Computed values

MgTiN2 (R-3m), at 3 GPa / HSE06 / computed lowest direct bandgap 2.608 eV
Fe$_2$Pt$_3$Ni (C2/m) / PBEsol / longitudinal acoustic velocity (polycrystalline average) 4.827 km/s / v$_t$ (polycrystal) 2.532 km/s / Debye temperature (elastic) 356.2 K
YC$_3$O$_6$H$_3$ (R3m) / HSE06 / computed lowest direct bandgap 5.870 eV
KSeO2Br (P21/m) / r2SCAN (remark: without LO-TO splitting) / highest Γ-point phonon frequency 902 cm-1
zirconium(IV) molybdate (ZrMo$_2$O$_8$) (C2/c), -0.75% [001] uniaxial strain / PBEsol / V/N 12.9 Å3/atom; vs experiment: unstrained ZrMo2O8 (C2/c): volume = 13.00 Å³/atom (diffraction)
BiSI (C2/m) / rVV10 (remark: without LO-TO splitting) / highest Γ-point phonon frequency 262 cm-1; vs experiment: BiSI (orthorhombic paraelectric, Pnma): highest zone-centre phonon = 285 cm⁻¹ (film, Raman)
In3AlP3As (Cm) / HSE06 / computed bandgap energy 1.71 eV
half-Heusler TiIrAs (F-43m), -1% biaxial strain in the (001) plane / vdW-DF-C09 / computed lowest direct bandgap 1.013 eV
Mo4Cr (P-1) / rSCAN / near-Fermi-level density of states (DOS, window half-width ≈ 0.4 eV) 0.658 states/eV per atom
BaHfBi$_2$ (R$\bar{3}$m) / HSE06 / lowest Γ-point phonon frequency excluding acoustic modes (imaginary reported as negative) 70.92 cm-1
Hf$_2$Rh (P$\bar{3}$m1) / PBEsol / near-Fermi-level density of states (DOS, window half-width ≈ 0.2 eV) 1.364 states/eV per atom / G$_{Hill}$ 34.61 GPa / isotropic Young's modulus in the Voigt–Reuss–Hill (VRH) scheme 96.60 GPa / C11 198.7 GPa / C12 143.9 GPa / C13 125.9 GPa
La$_2$PtTe (R$\bar{3}$m) / HSE03 / computed bandgap energy 0.00 eV
MgIn2Se4 (I422) / optB88-vdW / V/N 27.5 Å3/atom
LiYSe$_2$ (P$\bar{3}$m1) / PBEsol / Debye temperature (elastic) 285.9 K
TaRh2B4 (Immm) / HSE06 / near-Fermi-level density of states (DOS, window half-width ≈ 0.2 eV) 0.173 states/eV per atom
Sn$_2$PtS$_4$Se$_2$ (C2/m), (100)-plane biaxial strain: -0.5% / r2SCAN+D3(BJ) / maximum first-shell S–neighbour separation r$_{max}$ 2.588 Å / strain perpendicular to the (100) plane 0.690 %
Sc$_3$WZn$_2$ (P4/mmm) / r2SCAN / V/N 18.5 Å3/atom
Hf$_2$GaAl$_3$ (R$\bar{3}$m) / r2SCAN (remark: doubtful) / phonon-limited basal-plane resistivity at room temperature 29.73 μΩ·cm / ρ$_{ph}$(300 K) along c 25.06 μΩ·cm / e-ph coupling constant 0.117 / electronic mean free path ℓ at room temperature 17.53 nm
NbWCN (I41md) / vdW-DF2 / computed bandgap energy 0.00 eV
Ca$_4$AsSeSCl (I$\bar{4}$m2), -1% [100] uniaxial strain / PBEsol (remark: doubtful) / static relative permittivity 13.1
Ti4NbWAl6 (C2/m) / r2SCAN / average of the 12 shortest interatomic distances from the Nb site 2.824 Å
Ca$_4$Au$_4$AsP$_3$ (Imm2) / PET-OMat-S+D3(BJ) (machine-learned potential) / G$_{Hill}$ 37.96 GPa / isotropic Young's modulus in the Voigt–Reuss–Hill (VRH) scheme 97.89 GPa / frequency of the highest optical mode at Γ in the computed cell 318.8 cm-1 / energy relative to the composition-weighted average of CaAuAs and CaAuP in their P63mc forms 3.732 meV per atom / isotropic Poisson ratio (VRH) 0.289 / longitudinal acoustic velocity (polycrystalline average) 4.127 km/s
Cd$_2$Sn$_2$S$_3$Se (Cm) / HSE06 / electron effective mass 0.44 m₀
Mg$_2$SeTe (R$\bar{3}$m), under 4 GPa pressure / SCAN / computed lowest direct bandgap 2.029 eV